DFT results

r2SCAN gives orthorhombic Ta2Pd3Se8 [Pbam] a total magnetic moment per atom of 0.00 μB per atom.
Experimentally, Mg2SiO4 (Fd-3m) has a density of 3.559 g/cm³ (γ, ringwoodite, spinel, 298 K). r2SCAN gives Mg2SiO4 [Fd-3m] a calculated density of 3.58 g cm⁻³, an energy above the lowest-energy combination of other phases of 53 meV atom⁻¹ and a cohesive energy of 5.80 eV per atom.
r2SCAN predicts that monoclinic Ba2Ag3InSn4 (101) [C2] has a work function of 3.88 eV.
HSE06 gives rhombohedral Tl2SrSe2 [R-3m] a calculated energy gap of 1.83 eV.
r2SCAN gives CdMnSn2O6 [R3] a shear modulus of elasticity of 52 GPa and a Young modulus of 141 GPa.
r²SCAN, from the Fermi surface predicts that tetragonal Hf2GaSb3 [P-4m2] has a mean plasma frequency of 4.10 eV.
r2SCAN predicts that CdSiAsP [Cc] has a shear modulus of elasticity of 38 GPa and a Young modulus of 98 GPa.
r²SCAN+U gives monoclinic ZnNi4O5 (101) [C2/m] a surface energy γ of 1.07 J m⁻².
r2SCAN gives orthorhombic Ba2Si5N8 (101) [Pmn21] (remark: perhaps lowered by a distortion) a surface energy γ of 1.78 J m⁻².
r²SCAN, for the best-conducting or the mean polarisation gives hexagonal GaTi3N2 [P63/mmc] (remark: above a zero of ε1 at 0.34 eV that is too damped to count) an E_pl of the lowest plasmon mode (best-conducting or average polarization) of 15.32 eV.
r2SCAN predicts that Mg2Zn3SeS4 [Cmc21] has a calculated smallest direct band-gap energy E_g,dir of 3.01 eV.
r2SCAN predicts that monoclinic Ca3LaNi2 [C2/m] has a shear modulus of elasticity of 13 GPa and a Young modulus of 34 GPa.
r2SCAN predicts that TiCuSi [Pnma] has a shear modulus of elasticity of 84 GPa and a Young modulus of 215 GPa.
HSE06, with r²SCAN's spin-orbit correction gives orthorhombic Bi2GeO5 [Cmc21] (wavelength: 193, thickness: 2000, diameter: 50, bias: 3, gap: HSE06, bands: semilocal, hole mobility: 15) (remark: with an input set by hand) a calculated photodiode E_g of 3.50 eV.
r2SCAN predicts that CaTiSiO5 [C2/c] has an ε_∞ (r2SCAN) of 4.12.
Boltzmann equation in r²SCAN+U gives orthorhombic Ni3(AsO4)2 [Cmce] (remark: without scattering by spins) a lattice thermal conductivity anisotropy κ_max/κ_min at room temperature (r2SCAN+U, BTE) of 1.28, a r2SCAN+U BTE phonon thermal conductivity κ_ph in the direction of poorest heat conduction at room temperature of 12.98 W/(m·K), an orientation-averaged phonon thermal conductivity at room temperature from r²SCAN+U Boltzmann transport calculations of 14.82 W/(m·K) and an orientationally averaged lattice contribution to the thermal conductivity for a crystallite size of 20 nm at room temperature (DFT+U, r2SCAN functional) of 4.31 W/(m·K).
r²SCAN, from the optical spectrum predicts that tetragonal Sc2BiO [P4/nmm] has a free-carrier plasma energy of 3.26 eV.
r2SCAN gives hexagonal CoGa2Al6 [P-62m] a volume per atom of 15.6 A^3/atom.
r2SCAN predicts that tetragonal AgCuAl2Te4 [I-4] has a calculated density of 5.26 g cm⁻³, an energy above the lowest-energy combination of other phases of 7 meV atom⁻¹ and a cohesive energy of 3.30 eV per atom.
r2SCAN predicts that tetragonal TiGaAl2 [I4/mmm] has a bulk modulus B_0 of 115 GPa.
r2SCAN predicts that Ca2Rh3Al [R-3m] has a total magnetic moment per atom of 0.00 μB per atom.
LDA predicts that monoclinic Li3RuO4 [P2/c] has a TD-DFT reflectivity R at λ = 58.4 nm of 16.0 %, a TD-DFT reflectivity R at λ = 30.4 nm of 0.88 %, an absorption length at 58.4 nm (TDDFT) of 7.3 nm and an absorption length at 30.4 nm (TDDFT) of 19.7 nm.
Boltzmann equation in r²SCAN gives LaSiTe3 [P21/c] (temperature: 60) an average lattice thermal conductivity at 60 K from the Boltzmann transport equation with r2SCAN of 4.16 W/(m·K), a minimum over directions of the lattice thermal conductivity κ_l at 60 K from r2SCAN Boltzmann transport of 3.51 W/(m·K), a lattice thermal conductivity anisotropy ratio κ_max/κ_min at 60 K (BTE, r2SCAN) of 1.39, a mean phonon Γ/ω at 60 K (r2SCAN BTE) of 0.37 % and a r2SCAN BTE coherent share of κ_lat at 60 K of 1.26 %.
r²SCAN+rVV10 predicts that WRu2 [I41/amd] has a total magnetic moment per atom of 0.00 μB per atom.
When Si (Fd-3m) is measured, the density is 2.33 g/cm³ (cubic, 298 K) and the cohesive energy is 4.55 eV per atom (diamond). r2SCAN gives diamond cubic Si a calculated density of 2.31 g cm⁻³, an energy above the lowest-energy combination of other phases of 0 meV atom⁻¹ and a cohesive energy of 4.67 eV per atom.
r2SCAN gives the (11-20) surface of ZnGa4As4S [R3m] a surface energy γ of 0.67 J m⁻².
r2SCAN gives orthorhombic Sc3Se [Cmcm] a volume per atom of 21.3 A^3/atom.
r2SCAN predicts that Cu2SiTe2S [Imm2] has a total magnetic moment per atom of 0.00 μB per atom.
In the lab, Hf2SnC (P63/mmc) shows a Young's modulus of 237 GPa (211 MAX phase). r2SCAN gives Hf2SnC MAX phase a shear modulus of elasticity of 94 GPa and a Young modulus of 232 GPa.
r2SCAN gives spinel MgSc2Se4 [Fd-3m] an ε_∞ (r2SCAN) of 6.61.
As measured, ScGe2 (Cmcm) has a superconducting temperature of 1.3 K. anisotropic Eliashberg theory in r²SCAN gives orthorhombic ScGe2 [Cmcm] a r2SCAN superconducting critical temperature from the anisotropic Eliashberg equations of 1.3 K.
r2SCAN predicts that rhombohedral Sc4Se3S [R-3m] has a shear modulus of elasticity of 48 GPa and a Young modulus of 123 GPa.